tetragonal GaYSrO$_4$ (I4mm, no. 107) | PBE | ΔE$_f$ -2.67 eV atom⁻¹
rock-salt InN (Fm-3m) | PBE | ΔE$_f$ 0.32 eV atom⁻¹ [expt.: InN (wurtzite, P63mc): formation enthalpy -17.6 kJ/mol (298 K)]
ReS4V (P-6m2, hexagonal) | PET-OMat-S (machine-learned potential) (remark: doubtful: it includes the strain energy of another functional's geometry) | ΔE$_f$ -0.56 eV atom⁻¹
trigonal Zn$_5$CdO$_6$ (P31m, no. 157) | PBE | ΔE$_f$ -1.36 eV atom⁻¹
defect chalcopyrite In$_2$HgTe$_4$ (I-4, no. 82) | rSCAN (remark: doubtful: it includes the strain energy of another functional's geometry) | ΔE$_f$ -0.40 eV atom⁻¹
rock salt LiBr (Fm-3m, no. 225) | vdW-DF2 | ΔE$_f$ -1.93 eV atom⁻¹ [expt.: formation enthalpy -350.2 kJ/mol (298 K, thermochemical tables)]
monoclinic Pb$_4$S$_2$TeSe (Pm, no. 6) | r2SCAN+rVV10 | ΔE$_f$ -0.61 eV atom⁻¹
hexagonal Al$_2$YP (P6$_2$22, no. 180) | PBE | ΔE$_f$ -0.35 eV atom⁻¹
tetragonal PbPdAu$_2$O$_4$ (I-4m2, no. 119) | PBE | ΔE$_f$ -0.15 eV atom⁻¹
rhombohedral Ru$_4$Ge$_3$C (R3, no. 146) | PBEsol | ΔE$_f$ 0.01 eV atom⁻¹
monoclinic BaPS$_3$ (P2$_1$/c, no. 14) | PBE (remark: doubtful: it includes the strain energy of another functional's geometry) | ΔE$_f$ -1.19 eV atom⁻¹
tetragonal GaIn$_5$As$_6$ (P-4m2, no. 115) | PBEsol | ΔE$_f$ -0.20 eV atom⁻¹
trigonal Zn$_2$MgS$_3$ (P3m1, no. 156) | PBE | ΔE$_f$ -1.03 eV atom⁻¹
Ru2MoCN2 (P3m1) | PET-MAD-S 1.6 (machine-learned potential) | ΔE$_f$ 0.31 eV atom⁻¹
hexagonal TaHfN$_2$ (P-6m2, no. 187) | PBEsol | ΔE$_f$ -1.46 eV atom⁻¹
monoclinic Zn$_2$CdMgSe$_4$ (Pm, no. 6) | LDA (remark: doubtful: it includes the strain energy of another functional's geometry) | ΔE$_f$ -0.75 eV atom⁻¹